DFT results

| crystal | symmetry | case | experiment | functional | remark | result |
|---|---|---|---|---|---|---|
| ZrTi3Si3Ge | Pm, no. 6 | -1.5% biaxial strain in the (010) plane | - | DFT (PBEsol) | - | theoretical bandgap 0.0 eV |
| magnesium bromide | P6_3/mmc, no. 194 | - | MgBr2 (P-3m1): density 3720 kg/m³, or 3.72 g/cm³ (298 K) | DFT (PBEsol) | - | crystal density 3.283 g cm⁻³; nearest-neighbor distance averaged over all atoms 2.582 angstrom; unit-cell parameter a 4.596 angstrom; c-axis lattice parameter 10.18 angstrom; avg. 1NN shell distance (Br site) 2.610 angstrom |
| YAgO2 | P-6m2, no. 187 | started as P3m1 | - | DFT (PBE) | doubtful | density of states within about 0.2 eV of the Fermi energy 0.112 states/eV per atom |
| SrCaZrTiO6 | P4/n | +2.4% uniaxial strain along [110], other dimensions held | - | PET-OMat-S (machine-learned potential) | - | total energy per atom referenced to zero strain 5.917 meV per atom; uniaxial tensile stress (negative in compression) 5.979 GPa |
| ordered Ga0.2Al0.8Sb | R3m, no. 160 | - | - | DFT (PBE) | - | hole conductivity effective mass (directional harmonic mean) 0.115 m_e |
| Au2SiP2 | Cmcm, no. 63 | at 3 GPa | - | DFT (PBE) | - | volume 19 A^3/atom |
| ordered Sn0.5Ge0.25Si0.25 | P-4m2, no. 115 | -1% biaxial strain in the (001) plane | - | PBE+D3(BJ) | - | volume 28 A^3/atom |
| calcite-type vanadium borate | - | - | - | DFT (PBEsol) | - | density of states within about 0.2 eV of the Fermi energy 0.435 states/eV per atom; spin polarization ratio near the Fermi energy 100 %; largest on-site spin moment 1.903 μB |
| TiZn2 | P6_3/mmc, no. 194 | - | volume 15.19 Å³/atom (diffraction) | DFT (PBE) | - | volume 15 A^3/atom |
| ScTaZnAs | Pmmn, no. 59 | - | - | PET-OMAD-S (machine-learned potential) | - | minimum optical phonon frequency ω_min at the Γ point (imaginary modes negative) -57.40 cm^-1 |
| CdZrCSe | P3m1, no. 156 | +2% uniaxial strain along [0001] | - | hybrid DFT (HSE06) | - | theoretical bandgap 1.5 eV |
| rhombohedral antimony selenide | R-3m, no. 166 | - | - | rev-vdW-DF2 | - | C44 26.99 GPa |
| InScN2 | P3m1 | at 6 GPa | - | DFT (PBE) | - | minimum optical phonon frequency ω_min at the Γ point (imaginary modes negative) 120.6 cm^-1; average high-frequency dielectric constant 6.802 |
| ordered Cs0.5Na0.5F | P4/mmm, no. 123 | - | - | DFT (PBE) | - | volume 23 A^3/atom |
| Pb4Zn2SeTe5 | Pm, no. 6 | - | - | GLLB-SC | doubtful | electron effective mass m* 0.41 m_e |
| Sr2PtTeO6 | I4/m, no. 87 | at 6 GPa | - | DFT (PBEsol) | - | volume 13 A^3/atom |
| NbMoS2Se2 | Pm, no. 6 | - | - | PBE+D3(BJ) | - | density of states within about 0.2 eV of the Fermi energy 0.578 states/eV per atom |
| ordered WS1.5Se0.5 | - | sheet, +1% uniaxial strain in its plane, at right angles to a shortest lattice vector | - | hybrid DFT (HSE06) | - | theoretical smallest valence-to-conduction band gap at the same k-point 2.387 eV |
| Cs2LiInCl6 | R-3m | +1.6% biaxial strain in the (0001) plane, other dimensions held | - | HSE06@PBE | - | theoretical bandgap 4.7 eV |
| PbSb2Te4 | I-4m2, no. 119 | - | - | PET-OMat-S (machine-learned potential) | - | formation enthalpy -0.1 eV atom⁻¹ |
| W3Ag | P2/m, no. 10 | - | - | DFT (r2SCAN) | - | density of states within about 0.2 eV of the Fermi energy 0.612 states/eV per atom |
| BaSnZr2O6 | Pmm2, no. 25 | +1% biaxial strain in the (001) plane | - | PBE0@PBE | - | theoretical smallest valence-to-conduction band gap at the same k-point 4.796 eV |
| molybdenum trioxide-II | P2_1/m, no. 11 | - | a = 3.954, b = 3.687, c = 7.095 Å (on the paper's own axes); MoO3 (Pnma): density 4.7 g/cm³ (given as relative density) | rVV10 | - | crystal density 4.626 g cm⁻³; nearest-neighbor distance averaged over all atoms 1.777 angstrom; unit-cell parameter a 3.945 angstrom; b-axis lattice constant 3.715 angstrom; c-axis lattice parameter 7.247 angstrom; lattice angle β of the conventional cell 103.3 deg |
| SiC | P63/mmc | +1% uniaxial strain along [11-20] | - | CHGNet 0.3.0 (machine-learned potential) | - | minimum optical phonon frequency ω_min at the Γ point (imaginary modes negative) 273.0 cm^-1 |
| CdSbSnBr | Pmmn, no. 59 | +0.75% uniaxial strain along [010] | - | DFT (PBEsol) | - | unit-cell parameter a 4.069 angstrom; b-axis lattice constant 4.284 angstrom; c-axis lattice parameter 12.57 angstrom; crystal density 6.558 g cm⁻³; nearest-neighbor distance averaged over all atoms 3.029 angstrom; smallest first-neighbour distance of cadmium 2.947 angstrom |
| L10 NiFe | - | +2% uniaxial strain along [001] | - | DFT (PBEsol) | - | minimum optical phonon frequency ω_min at the Γ point (imaginary modes negative) 204.6 cm^-1 |
| Ag3ScF2Cl4 | I4/mmm, no. 139 | - | - | DFT (r2SCAN) | - | formation enthalpy -1.6 eV atom⁻¹ |
| AgCuN | P63/mmc | - | - | DFT (r2SCAN) | - | volume 13 A^3/atom |
| NiMn2S4 | Fd-3m, no. 227 | - | - | DFT (LDA) | - | theoretical bandgap 0.0 eV |
| rock-salt gallium nitride | Fm-3m, no. 225 | - | GaN (hexagonal, P63mc): electronic permittivity 5.35 (298 K); GaN (wurtzite, P63mc): refractive index 2.3 (300 K) | DFT (PBEsol) | - | average high-frequency dielectric constant 8.133; orientationally averaged refractive index in the long-wavelength limit 2.852; Δn (ne − no) 0.000 |
| In4As3Sb | Amm2 | - | - | vdW-DF-C09 | - | formation enthalpy -0.1 eV atom⁻¹ |
| CsCr2O6 | Fd-3m, no. 227 | - | - | PET-OMat-S (machine-learned potential) | - | volume 14 A^3/atom |